Computed values

[r2SCAN+U] CoHfF6 (R-3): frequency of the highest phonon mode = 651 cm-1, average phonon frequency = 266 cm-1, Debye temperature from the mean phonon frequency = 510 K, maximum phonon gap width Δω_max = 127 cm-1, zero-point energy = 49.5 meV/atom, constant-volume specific heat capacity at 298 K = 0.481 kJ/(kg K)
[DFT (r2SCAN)] Ba2B2O5 (P-1): static dielectric constant κ = 9
[DFT (r2SCAN)] phenacite-type zinc germanate (remark: without LO-TO splitting): highest Γ-point phonon frequency = 798 cm-1 [experimental value: highest zone-centre phonon 802 cm⁻¹ (micro-Raman)]
[PBEsol with spin–orbit coupling] Au (Fm-3m): rms electron speed at EF = 1.27 ×10⁶ m/s, logarithmic moment ωln of the Eliashberg function = 8.9 meV, Allen–Dynes root-mean-square phonon frequency ω2 = 10 meV, product λ⟨ω²⟩ of electron-phonon coupling strength and mean-square phonon energy = 20 meV², energy below which phonons contribute 50% of the EPC constant λ = 9.3 meV, energy of the highest-frequency phonon mode = 19 meV
[r2SCAN with spin–orbit coupling] ordered Hg0.25Zn0.75S (P-43m): S_undoped(900 K) with DOS scattering = -932 μV K⁻¹
[DFT (r2SCAN)] ZnAlPSe (R3m): vib. free energy (50 K) = 42 meV/atom, vib. free energy (100 K) = 40 meV/atom, vib. free energy (200 K) = 25 meV/atom, vib. free energy (298 K) = 0.0 meV/atom, vib. free energy (600 K) = -116 meV/atom, vib. free energy (1000 K) = -327 meV/atom
[r2SCAN+rVV10 and r2SCAN] In2TeSe2 (I41md): mean LO phonon frequency ωLO = 19 meV
[r2SCAN with spin–orbit coupling] half-Heusler TiPtSn (remark: The undoped crystal's own electrons and holes change the coefficient by 10 μV/K or more up to 10¹⁸ per cm³ at 600 K and up to 10¹⁹ at 900 K, and the second set's often at heavier doping and lower temperature too. Those values hang on the gap, and on giving electrons and holes the same relaxation time): S_undoped(600 K) with DOS scattering = 115 μV K⁻¹, S_undoped(900 K) with DOS scattering = 203 μV K⁻¹
[r2SCAN and r2SCAN+rVV10] SrCaMgBi2 (Cmc21) (remark: signs depend on the cell's orientation): electro-optic tensor element r33 = 2.56 pm/V, electro-optic tensor element r23 = -1.56 pm/V, electro-optic tensor element r51 = 1.08 pm/V, electro-optic tensor element r42 = -0.76 pm/V, electro-optic tensor element r13 = 0.14 pm/V
[DFT (r2SCAN)] SrPtGe3 (I4mm): vib. free energy (50 K) = 24 meV/atom, vib. free energy (100 K) = 19 meV/atom, vib. free energy (200 K) = -4 meV/atom, vib. free energy (298 K) = -39 meV/atom, vib. free energy (600 K) = -188 meV/atom, vib. free energy (1000 K) = -447 meV/atom
[r2SCAN+rVV10] Ba3AlAs3 (Cmce), at 600 K: upper cut-off frequency enclosing 50% of the integrated spectral thermal conductivity κ(ω) = 26 cm-1, upper cut-off frequency enclosing 90% of the integrated spectral thermal conductivity κ(ω) = 74 cm-1
[DFT (r2SCAN)] beta-cadmium diphosphide (P43212) (remark: signs depend on the cell's orientation): piezoelectric coefficient d14 = 0.2 pC/N
[r2SCAN+rVV10] YBiSe3 (P21/m), at 300 K: median speed of heat-carrying phonons along the lowest-κ direction = 0.92 km s⁻¹, median heat-carrier lifetime in the least thermally conductive direction = 42 ps
[r2SCAN+rVV10] laitakarite (Bi4Se3), at 300 K: median speed of heat-carrying phonons along the lowest-κ direction = 0.84 km s⁻¹, median heat-carrier lifetime in the least thermally conductive direction = 27 ps
[r2SCAN+rVV10] K2PrBr5 (Pnma), at 300 K: median mean free path of heat-carrying phonons = 12 nm, median phonon group velocity (heat-carrying modes) = 1.5 km s⁻¹, median phonon scattering time for heat-carrying modes = 7.1 ps
[r2SCAN with spin–orbit coupling] Li2In2GeS6 (Cc), electrons: S (300 K, doping 1e+18 cm⁻³) = -392 μV K⁻¹, S (300 K, doping 1e+19 cm⁻³) = -202 μV K⁻¹, S (300 K, doping 1e+20 cm⁻³) = -65 μV K⁻¹